At the SevenNet-0 (machine-learned potential) level, SrCaAl₄O₈ (strontium calcium aluminum oxide) (Pm, No. 6) shows a transverse speed of sound in a polycrystal of 4.358 km/s and an elastic Debye temperature of 647.8 K. Measurements on BaMoO4 (I41/a) find a Debye temperature of 295 K (calorimetric, relaxation calorimetry at very low temperatures). According to DFT-PBEsol, BaMoO4 (I41/amd) has a transverse speed of sound in a polycrystal of 1.850 km/s and an elastic Debye temperature of 234.1 K.